## perovskite NiKF3 (space group Pm-3m)
r2SCAN meta-GGA results
cohesive energy: 4.26 eV per atom

## hexagonal calcium tantalum oxide CaTa4O11 (space group P6_322)
HSE06 hybrid DFT results
electronic permittivity: 4.37

## triclinic InTlP2Se6 (space group P-1)
rev-vdW-DF2 results
volume: 26.6 Å³ per atom
lab value: volume = 26.06 Å³/atom (175 K, diffraction)

## wolframite NbInO4
HSE06+D3 results
calculated least direct gap: 5.10 eV

## tetragonal intermetallic PdSn2 (space group I4_1/acd)
vdW-DF3-opt2 results
volume: 22.0 Å³ per atom
lab value: volume = 21.37 Å³/atom (diffraction)

## SmScO3 (space group Pnma)
revTPSS results
elastic constant C33: 282 GPa
elastic constant C44: 84.5 GPa
elastic constant C66: 104 GPa

## orthorhombic barium bismuth indium sulfide Ba2BiInS5 (space group Cmc2_1)
r2SCAN meta-GGA results
volume: 27.8 Å³ per atom
lab value: volume = 27.36 Å³/atom (293 K, diffraction)

## sylvanite (AuAgTe4)
r²SCANh results
elastic constant C33: 78.7 GPa
elastic constant C44: 15.5 GPa
elastic constant C66: 24.0 GPa

## orthorhombic HfPbO3 (space group Pbam)
SCAN results
formation energy: -2.70 eV per atom

## chalcopyrite ZnGeP2 (space group I-42d)
DFT-LDA results
isotropic shear modulus: 54.5 GPa
isotropic Young's modulus: 136 GPa
isotropic Poisson's ratio: 0.246
elastic constant C11: 139 GPa
elastic constant C12: 63.6 GPa
elastic constant C13: 64.3 GPa

## Ca5(BO3)3F (space group Cm), on the r2SCAN structure
PBEsol-1/2 results
calculated least direct gap: 7.29 eV

## delta-WC
PBE+D3 results
longitudinal speed of sound: 7.11 km/s
transverse speed of sound: 4.33 km/s
Debye temperature: 651 K
lab value: longitudinal speed of sound = 6655 m/s, transverse speed of sound = 4.4 km/s (ceramic, 98.5% dense, sound velocity measurement), Debye temperature = 453 K

## rock-salt CsF (space group Fm-3m)
revPBE results
bulk modulus: 16 GPa
lab value: bulk modulus = 25 GPa

## trigonal strontium germanide SrGe2 (space group P-3m1)
r²SCANh results
volume: 25.3 Å³ per atom
lab value: volume = 25.11 Å³/atom (diffraction)

## trigonal strontium bismuth oxide SrBi2O6 (space group P-31m)
r2SCAN meta-GGA results
lattice constant a: 5.571 Å
lattice constant c: 5.369 Å
lab value: a = 5.541, c = 5.34 Å (diffraction)

## monoclinic TiCaSiO5 (space group C2/c)
BEEF-vdW results
bulk modulus: 120 GPa
lab value: bulk modulus = 131.4 GPa (titanite A2/a, isothermal, high-pressure A2/a phase, fit to data above 3.6 GPa, K' fixed at 4, high-pressure X-ray diffraction)